1. rhombohedral Ta3Au2C2 (R-3m, rhombohedral): r²SCAN, Reuss's bound at 300 K Reuss bulk modulus at 300 K by r2SCAN 209.1 GPa
2. orthorhombic Ga3BO6 (Pnma, orthorhombic): DFT (r2SCAN) volume 9.2 Å³ per atom
3. monoclinic Ta2WSeS5 (Cm, monoclinic): r²SCAN+D4 net magnetic moment 0.00 μB per atom
4. CaCd(AsO4)(OH) (P212121): DFT (r2SCAN) formation energy -1.86 eV per atom
5. orthorhombic La2MgTe3Se (Pnma, orthorhombic): hybrid DFT (HSE06) formation energy -1.67 eV per atom
6. MgZnO2 (P2/m): hybrid DFT (HSE06) calculated band gap 3.67 eV [measured: MgZnO2 (alloy, P63mc): band gap 4.5 eV (film)]
7. orthorhombic La4FeIr5 (Pbam, orthorhombic): DFT (r2SCAN) volume 21.7 Å³ per atom
8. monoclinic CuMnP2S6 (C2, monoclinic): r²SCAN+rVV10 formation energy -0.46 eV per atom